According to DFT (PBEsol), AgGdGe (P-62m) (biaxially strained by +0.8% in the (0001) plane) has a volume of 20.5 Å³ per atom. In experiments on unstrained AgGdGe (P-62m), the volume is 20.92 Å³/atom (diffraction).

At the AM05 level, VGeAl (Fdd2) shows a formation energy of -0.29 eV per atom.